Simulation summary

In the lab, SnSe (Fm-3m) shows a volume of 27.27 Å³/atom (diffraction). rev-vdW-DF2 predicts that NaCl-type SnSe has a volume of 28 Å³ per atom.

Experimentally, unstrained ZnTe (F-43m) has a volume of 28.22 Å³/atom (diffraction). PET-MAD-S 1.6+D3(BJ) (machine-learned potential) predicts that ZnTe (No. 186) (-1% biaxial strain parallel to (0001)) has a volume of 28 Å³ per atom.

Measurements on unstrained YAlO3 (P63/mmc) find a volume of 12.34 Å³/atom (diffraction). PET-OMat-S (machine-learned potential) gives YAlO3 (No. 167) (+1.5% biaxial strain parallel to (0001)) a volume of 11 Å³ per atom.

PBEsol+D3 predicts that MgSnO2 (No. 99) (at p = 4 GPa) has a volume of 15 Å³ per atom.